DFT results

| crystal | symmetry | case | functional | remark | result | observed |
|---|---|---|---|---|---|---|
| Li3N | P6/mmm | -1.2% biaxial strain in the (0001) plane | DFT (PBEsol) | without LO-TO splitting | highest Γ-point phonon frequency 682 cm^-1 | - |
| Pd-Ag-Sn compound Pd2AgSn | P4/mmm, tetragonal | on the lattice of Pd2CuSn | HSEsol | - | Debye temperature from elastic wave velocities 317.5 K | - |
| La3LuBiSb3 | Amm2 | - | DFT (PBEsol) | - | V/N 32 A^3/atom | - |
| Li7TaO6 (lithium tantalum oxide) | R3, rhombohedral | - | r2SCAN meta-GGA | - | calculated min. direct gap 5.197 eV | - |
| Pt7NiGe4 (platinum nickel germanide) | C2/m, monoclinic | on the lattice of Co7NiGe4 | optB88-vdW | - | D(E) averaged from about 0.4 eV below to about 0.4 eV above E_F 0.452 states/eV per atom | - |
| Cu2GaInO4 (copper gallium indium oxide) | P-3m1, trigonal | - | GW (G₀W₀@PBE) | - | calculated min. direct gap 2.274 eV | - |
| BaBiAsO6 | P312 | - | PBEsol+D3(BJ) | - | calculated band gap 1.4 eV | - |
| delafossite CuGaO2 | R-3m | - | DFT (PBEsol) | - | V/N 11 A^3/atom | volume 11.32 Å³/atom (diffraction) |
| BaVCl6 | R-3 | spins parallel | TASK | - | maximum atom-resolved spin moment 1.167 μ_B | - |
| NdHgPO | R-3m | - | MACE-MPA-0 (machine-learned potential) | - | lowest zone-center optical phonon frequency (negative if imaginary) 33.29 cm^-1 | - |
| Sr3Ru2Se7 (strontium ruthenium selenide) | I4/mmm, tetragonal | - | r2SCAN meta-GGA | - | V/N 25 A^3/atom | - |
| PtHgF6 (platinum mercury fluoride) | R-3, rhombohedral | -0.8% uniaxial strain along [0001] | DD-RSH-CAM | - | calculated min. direct gap 6.124 eV | - |